At the GGA-PBEsol level, Al2NP [P3m1] (P = 7.5 GPa) (remark: without LO-TO splitting) shows a top zone-centre optical mode of 680 cm-1. At the r²SCAN level, Hg2CdSTe2 [Cm] (remark: without LO-TO splitting) shows a top zone-centre optical mode of 257 cm-1. At the PET-MAD-S 1.6 (machine-learned potential) level, LiRbKAs [F-43m] (remark: without LO-TO splitting) shows a top zone-centre optical mode of 146 cm-1. According to r²SCAN, cubic double perovskite strontium aluminum niobate (uniaxial strain ∥ [110]: +0.8%) (remark: without LO-TO splitting) has a top zone-centre optical mode of 844 cm-1. At the r²SCAN level, AlZn3 [Pm-3m] (fixed AlPd3 cell) (remark: without LO-TO splitting) shows a top zone-centre optical mode of 257 cm-1. According to CHGNet 0.3.0+D3(BJ) (machine-learned potential), Sr2AsI [R-3m] (remark: without LO-TO splitting) has a top zone-centre optical mode of 136 cm-1. At the r²SCAN level, ordered AlP0.5Sb0.5 [R3m] (remark: without LO-TO splitting) shows a top zone-centre optical mode of 435 cm-1. At the r²SCAN level, Cu3AsSe4 [I-42m] (uniaxial strain ∥ [001]: -0.8%) (remark: without LO-TO splitting) shows a top zone-centre optical mode of 228 cm-1. When AgInSe2 (I-42d) is measured, the highest zone-centre phonon is 219 cm⁻¹ (single crystal, polarised far-infrared reflectivity at room temperature). According to optPBE-vdW, chalcopyrite AISe (remark: without LO-TO splitting) has a top zone-centre optical mode of 191 cm-1. According to WC, CrZnAl2 [I-4m2] (remark: without LO-TO splitting) has a top zone-centre optical mode of 359 cm-1. According to GGA-PBEsol, ordered ZrTa0.5Nb0.5O4F [P2] (+1.5% biaxial strain parallel to (001)) (remark: without LO-TO splitting) has a top zone-centre optical mode of 895 cm-1. According to HSE, Pt2Mo-type VNi2 [Immm] (-0.8% biaxial strain in the (001) plane) (remark: without LO-TO splitting) has a top zone-centre optical mode of 289 cm-1. According to PET-OMAD-S+D3(BJ) (machine-learned potential), InGa4P3Sb2 [R3m] (+3% biaxial strain in the (0001) plane) (remark: without LO-TO splitting) has a top zone-centre optical mode of 356 cm-1. According to GGA-PBEsol, PbMg2S2Se [Cmc21] (remark: without LO-TO splitting) has a top zone-centre optical mode of 360 cm-1. At the PET-OMat-S (machine-learned potential) level, PdCo3GeSi3 [R3] (remark: without LO-TO splitting) shows a top zone-centre optical mode of 381 cm-1. At the GGA-PBEsol level, ZrRu2N3 [P4/mmm] (remark: without LO-TO splitting) shows a top zone-centre optical mode of 549 cm-1. At the r²SCAN level, CsBC [P-6m2] (remark: without LO-TO splitting) shows a top zone-centre optical mode of 746 cm-1. According to r²SCAN, Hf6NiPt [Pm-3] (remark: without LO-TO splitting) has a top zone-centre optical mode of 204 cm-1. At the PET-OMat-S (machine-learned potential) level, CsRb2NbSe3Te [Cm] (uniaxial strain ∥ [010]: +1%) (remark: without LO-TO splitting) shows a top zone-centre optical mode of 309 cm-1. At the GGA-PBEsol level, Cu4Fe2SiGeS8 [Pm] (remark: without LO-TO splitting) shows a top zone-centre optical mode of 482 cm-1. At the GGA-PBEsol level, Ga5As3Se3 [Pmm2] (remark: without LO-TO splitting) shows a top zone-centre optical mode of 279 cm-1. According to rVV10, ordered InSbS1.5Se1.5 [R3m] ((0001)-plane biaxial strain: +2%, cell clamped out of plane) (remark: without LO-TO splitting) has a top zone-centre optical mode of 240 cm-1. According to GGA-PBEsol, SrAl2P2 [P63/mmc] (remark: without LO-TO splitting) has a top zone-centre optical mode of 431 cm-1. According to PET-MAD-S 1.6 (machine-learned potential), ordered PbSnSe0.5S0.5Te [Pm] (remark: without LO-TO splitting) has a top zone-centre optical mode of 181 cm-1.